First-principles data

At the HSE06 level, LaBe2H7 (space group Pa-3) shows a calculated minimum direct band gap of 4.60 eV.

At the HSE06 level, LiMn2Zn2P3 (space group P3m1) shows a calculated minimum direct band gap of 1.25 eV.

At the HSE06 level, LuSbSe3 (space group Pnma) shows a calculated minimum direct band gap of 1.54 eV.

At the HSE06 level, CuZn2GaPoTe3 (space group Pmn21) shows a calculated minimum direct band gap of 1.39 eV.

At the HSE06 level, CaMgZn4N4 (space group P-3m1) shows a calculated minimum direct band gap of 1.64 eV, a crystallographic density D_x of 5.46 g/cm³ and an energy relative to competing phases of 41 meV/atom.

According to r²SCAN, Na2MnAlH6 (space group Fm-3m) (no spin) has a calculated minimum direct band gap of 0.66 eV.

At the HSE06 level, RbTlBr3 (space group C2/m) shows a calculated minimum direct band gap of 2.64 eV.

At the r²SCAN level, copper metasilicate (space group Pnma) shows a calculated minimum direct band gap of 1.80 eV. In the lab, CuSiO3 (dehydrated dioptase, R-3) shows a band gap of 3.52 eV (powder, 300 K, UV-VIS reflectance).

At the HSE06 level, mercury tungstate (space group I41/amd) shows a calculated minimum direct band gap of 4.25 eV.

According to PBE, Li10Be2O7 (space group C2) has a calculated minimum direct band gap of 4.57 eV.

According to HSE06, PbAu2S2 (space group C2/c) has a calculated minimum direct band gap of 1.74 eV.

According to HSE06, Y2GeCl2 (space group R-3m) has a calculated minimum direct band gap of 1.03 eV.

According to HSE06, FeP4 (space group C2221) has a calculated minimum direct band gap of 2.18 eV. In experiments on FeP4 (monoclinic, P21/c), the band gap is 0.32 eV (300 K, thermal gap, twice the resistivity activation energy, resistivity vs temperature).

At the HSE06 level, EuSi(PO4)2 (space group C2/m) shows a calculated minimum direct band gap of 3.90 eV and a crystallographic density D_x of 4.32 g/cm³.

According to HSE06, BiHg3O4I (space group R3) has a calculated minimum direct band gap of 2.66 eV.

According to r2SCANh, gold(I) cyanide (space group P6mm) has a calculated minimum direct band gap of 2.58 eV, a calculated E_g (with SOC) of 2.03 eV, a crystallographic density D_x of 6.99 g/cm³ and an energy relative to competing phases of 362 meV/atom. In the lab, AuCN (P6mm) shows a density of 7.12 g/cm³ (hexagonal).

According to HSE06, Ba6N3I2Cl (space group P-3m1) has a calculated minimum direct band gap of 1.95 eV.

At the r2SCAN+U level, β-vanadium pentoxide shows a calculated minimum direct band gap of 2.20 eV. Experiment gives V2O5 (Pmmn) a smallest direct gap of 2.3 eV (powder, diffuse reflectance).

According to r²SCAN, NaCaSiO3(OH) (space group P21) has a calculated minimum direct band gap of 5.24 eV.

At the HSE06 level, Si(CN2)2 (space group Pn-3m) shows a calculated minimum direct band gap of 5.57 eV.

According to HSE06, SrHgO2 (space group R-3m) has a calculated minimum direct band gap of 4.20 eV.

At the HSE06 level, rubidium hexafluorotantalate (space group Fm-3m) shows a calculated minimum direct band gap of 8.86 eV and a crystallographic density D_x of 2.96 g/cm³.

According to HSE06, Y2HgTe4 (space group Pm) has a calculated minimum direct band gap of 1.37 eV.

According to r2SCAN+U, Co2F5 (space group Cm) has a calculated minimum direct band gap of 0.97 eV.